| Compound | Symmetry | Case | Theory | Remark | Result | experiment |
|---|---|---|---|---|---|---|
| Rh4SnSb3 | Pm | neutral Sb vacancy, in the antimony-rich limit | r2SCAN meta-GGA | - | defect formation energy 2.7 eV | - |
| Cu2ZnSiTe2Se2 | Fmm2 | (001) surface | r2SCAN+rVV10 | may be polar | surface energy 1.0 J/m2 | - |
| Cu2ZnSnTe2Se2 | C2 | - | r2SCAN+rVV10 | - | density 5.91 g/cm³; energy above competing phases 43 meV/atom; cohesive energy 3.31 eV/atom | - |
| (12-32)-oriented Sr7CdAl12O24Se2 surface | R3m | - | r2SCAN meta-GGA | - | surface energy 1.3 J/m2 | - |
| Cu17Ag23 | P1 | - | r2SCAN meta-GGA | - | energy of formation 0.1 eV/atom | - |
| Al6Zr24N12F | Amm2 | NM calculation | r2SCAN meta-GGA | - | volume 16 Å³/atom | - |
| MgCdTe2 | P-4m2 | Bi at the Te position | the study of a defect (r2SCAN+rVV10, against HSE06's band edges) | - | defect's formation energy in mid-gap, under the growth that favours it 1.30 eV | - |
| YZr5 | P-62m | - | r2SCAN meta-GGA | - | bulk modulus 83 GPa | - |
| MgGeTeO6 | P42nm | - | HSE06 hybrid DFT | - | computed band gap 3.1 eV | - |
| V3SiC2 | P6_3/mmc | - | r2SCAN, harmonic | - | lowest optical phonon at Γ (negative if imaginary) by r2SCAN 93 cm⁻¹; highest phonon at Γ without the LO shift by r2SCAN 699 cm⁻¹; lowest phonon among the waves that double the cell (negative if imaginary) by r2SCAN 55 cm⁻¹; most imaginary phonon (negative, or 0 if there is none) by r2SCAN 0 cm⁻¹; top of the phonon spectrum by r2SCAN 721 cm⁻¹; mean phonon frequency by r2SCAN 383 cm⁻¹ | - |
| MoBr2Cl | Pmmn | - | r2SCAN+U+rVV10 | - | net moment 0.0 μB/atom | - |
| CaIn2O4 | Fd-3m | - | HSE06 hybrid DFT | - | computed least direct gap 3.58 eV; computed band gap with spin-orbit coupling 3.58 eV; density 5.57 g/cm³; energy above competing phases -21 meV/atom | CaIn2O4 (Pnma): band gap 3.2 eV (powder, approximate, RuO2-loaded photocatalyst); CaIn2O4 (orthorhombic, Pnma): band gap 3.88 eV (powder, diffuse reflectance) |
| ZrTi3 | P63/mmc | (10-10) surface | r2SCAN meta-GGA | - | work function 3.8 eV | - |
| Ca2InN | Cmcm | - | r2SCAN+rVV10 | - | shear modulus 36 GPa; Young's modulus 86 GPa | - |
| NaNi2O4 | Pc | - | r2SCAN meta-GGA | - | density 4.43 g/cm³; energy above competing phases 7 meV/atom; cohesive energy 4.37 eV/atom | - |
| K2ZnCl2F2 | I4/mmm | - | r2SCAN+rVV10 | - | shear modulus 18 GPa; Young's modulus 48 GPa | - |
| Re3Fe13 | Amm2 | - | r2SCAN meta-GGA | - | mean energy of a set of vacancies 2.10 eV | - |
| BaAg2SnS4 | I222 | - | r2SCAN meta-GGA | - | density 4.90 g/cm³; energy above competing phases -44 meV/atom; cohesive energy 3.79 eV/atom | density 4.99 g/cm³ (orthorhombic, single crystal, X-ray density) |
| NiRh3 | Pm-3m | (111) surface, no spin | r2SCAN meta-GGA | - | work function 5.2 eV | - |
| CuPd5Se8 | C2/m | (100) surface | r2SCAN meta-GGA | - | surface energy 0.5 J/m2 | - |
| Fe2BeSi | I4/mmm | - | r2SCAN meta-GGA | - | density 6.24 g/cm³; energy above competing phases 73 meV/atom; cohesive energy 4.62 eV/atom; states at Fermi level 0.54 per eV per atom | - |
| (11-23)-oriented Sc2RuZn3 surface | R-3m | - | r2SCAN+rVV10 | - | work function 3.9 eV | - |
| Pb4Zr3TiO12 | P1 | - | HSE06 hybrid DFT | - | net moment 0.0 μB/atom | - |
| ZrMoN2 | R-3m | - | r2SCAN meta-GGA | - | energy of formation -1.1 eV/atom | - |